DFT results

orthorhombic FeCo3 (space group Cmmm) / GGA-PBEsol / density of states within about 0.2 eV of the Fermi level 0.991 states/eV per atom / mean Fermi velocity 3.107 10⁵ m/s / spin polarisation near the Fermi level -65.33 % / largest spin moment on one atom 2.490 μB
β-quartz SiO2, -1% (11-20) biaxial strain / Vashishta (force field) / energy relative to the unstrained cell 0.810 meV/atom / mean in-plane stress, positive in tension -0.988 GPa
rhombohedral Sb (space group R-3m), +2% biaxial strain in the (0001) plane / CHGNet 0.3.0 (machine-learned potential) (remark: without LO-TO splitting) / highest zone-center phonon 68 cm⁻¹; vs experiment: unstrained Sb (rhombohedral beta-phase (grey arsenic type), R-3m): highest zone-centre phonon 149.2 cm⁻¹ (Raman spectroscopy)
hexagonal Mg3Si (space group P63/m) / GGA-PBEsol (remark: doubtful: the k-mesh, or the interpolation on it, may be too coarse) / density of states within about 0.2 eV of the Fermi level 0.371 states/eV per atom
rhombohedral TiTaW2Mo4 (space group R-3m) / EAM (force field) / shear modulus (Hill average) 108.5 GPa / Young's modulus (Hill average) 284.1 GPa / elastic constant C11 395.2 GPa / elastic constant C12 175.8 GPa / elastic constant C13 170.1 GPa / elastic constant C33 400.7 GPa
Nb2Se5 (space group I4/mmm) / SevenNet-0 (machine-learned potential) / elastic constant C44 7.36 GPa / Poisson's ratio (Hill average) 0.365 / longitudinal speed of sound in a polycrystal 4.547 km/s / transverse speed of sound in a polycrystal 2.098 km/s / elastic Debye temperature 204.2 K
CoPt2NiAl4 (space group Pm) / GGA-PBE / density of states within about 0.2 eV of the Fermi level 0.423 states/eV per atom
trigonal In3AsSb2 (space group P3m1), +1.5% (0001) biaxial strain / GGA-PBEsol / lattice constant a 4.580 Å / lattice constant c 10.95 Å / density 5.533 g/cm³ / mean distance to the nearest neighbour 2.745 Å / shortest distance from In to its first shell of neighbours 2.644 Å / longest distance from In to its first shell of neighbours 2.832 Å
trigonal Cu2CdSnO4 (space group P-3m1) / DFT-LDA / spin polarisation near the Fermi level -23.38 % / largest spin moment on one atom 0.142 μB
WN (space group P63/mmc), -4.5% biaxial strain in the (0001) plane / r²SCAN / density of states within about 0.2 eV of the Fermi level 0.347 states/eV per atom / energy relative to the unstrained cell 122.6 meV/atom / mean in-plane stress, positive in tension -46.79 GPa
hexagonal NbW3Se8 (space group P-6m2), +2% (0001) biaxial strain / GFN1-xTB (tight binding) / volume 19 Å³ per atom
monoclinic ZrCl4 (space group P2/c) / PBE+D3(BJ) / shortest distance from Cl to its first shell of neighbours 2.325 Å / longest distance from Cl to its first shell of neighbours 2.678 Å
tetragonal GeBiSbS4 (space group I-4m2) / DFT-LDA / volume 23 Å³ per atom
TiPtSi (space group Pnma) / SCAN / calculated band gap 0.0 eV
trigonal WSSe (space group P-3m1), -1.2% strain applied along the [1-100] axis / PBE+D3(BJ) / energy relative to the unstrained cell 1.959 meV/atom / uniaxial stress, positive in tension -2.699 GPa
ordered GeS1.5Se0.5, sheet / r²SCAN (remark: doubtful) / electron affinity 5.8 eV
trigonal ordered Mg0.5Zn0.5O (space group P3m1), +0.5% (0001) biaxial strain / rigid-ion Morse (force field) / volume 12 Å³ per atom
orthorhombic SrCoSiO4 (space group Pnma) / r²SCAN / largest spin moment on one atom 2.690 μB
WMoS4 (space group P-6m2), at 1 GPa / SevenNet-0+D3(BJ) (machine-learned potential) (remark: without LO-TO splitting) / highest zone-center phonon 429 cm⁻¹
NbWTe4 (space group P-6m2) / LAK / density of states within about 0.2 eV of the Fermi level 0.507 states/eV per atom
NbS2 (space group P-3m1) / r²SCAN+rVV10 / volume 19 Å³ per atom
Sc2AlGa3N6 (space group Cm) / MACE-MPA-0 (machine-learned potential) / formation energy -0.8 eV per atom
rhombohedral Tm2Co17B3 (space group R-3m) / GGA-PBE / lattice constant a 8.551 Å / lattice constant c 12.25 Å
orthorhombic Al2O3 (space group Pnnm), under an applied pressure of 8 GPa / GGA-PBEsol / volume 11 Å³ per atom; vs experiment: Al2O3 (R-3c) at ambient pressure: volume 8.53 Å³/atom (diffraction)
orthorhombic ordered Hf0.5Zr0.5SiO4 (space group C222) / GGA-PBE / lowest optical phonon at the zone centre (negative if imaginary) 92.53 cm⁻¹
monoclinic CoNi3Ge2Si2 (space group Pm) / MS2 / density of states within about 0.2 eV of the Fermi level 0.282 states/eV per atom
Ru3Co2Al5 (space group P2/m) / r²SCAN+rVV10 (remark: doubtful: it includes the strain energy of another functional's geometry) / formation energy -0.6 eV per atom
rhombohedral Ba2LaRuO6 (space group R-3) / PBE0 / calculated band gap 3.0 eV
rhombohedral K4HgP2 (space group R-3m) / HSE06@PBE / calculated band gap 1.7 eV
hexagonal HfMo5N6 (space group P-6m2) / rSCAN / density of states within about 0.4 eV of the Fermi level 0.607 states/eV per atom
rhombohedral Nb3MoO6 (space group R3) / DFT-LDA (remark: doubtful: it includes the strain energy of another functional's geometry) / formation energy -2.5 eV per atom
monoclinic ordered Na0.5Li0.5MnS2 (space group Pm), -4.5% (001) biaxial strain / GGA-PBE / magnetic moment 1.0 μB per atom